First-principles data

| crystal | symmetry | case | functional | me* [m₀] | experiment |
|---|---|---|---|---|---|
| Ga1 In1 O5 Zn2 | P63/mmc | under biaxial strain of +3% in the (0001) plane | GGA-PBEsol | 0.18 | unstrained Ga1 In1 O5 Zn2 (P63/mmc): electron mass 0.2 m_e (Seebeck coefficient against carrier density) |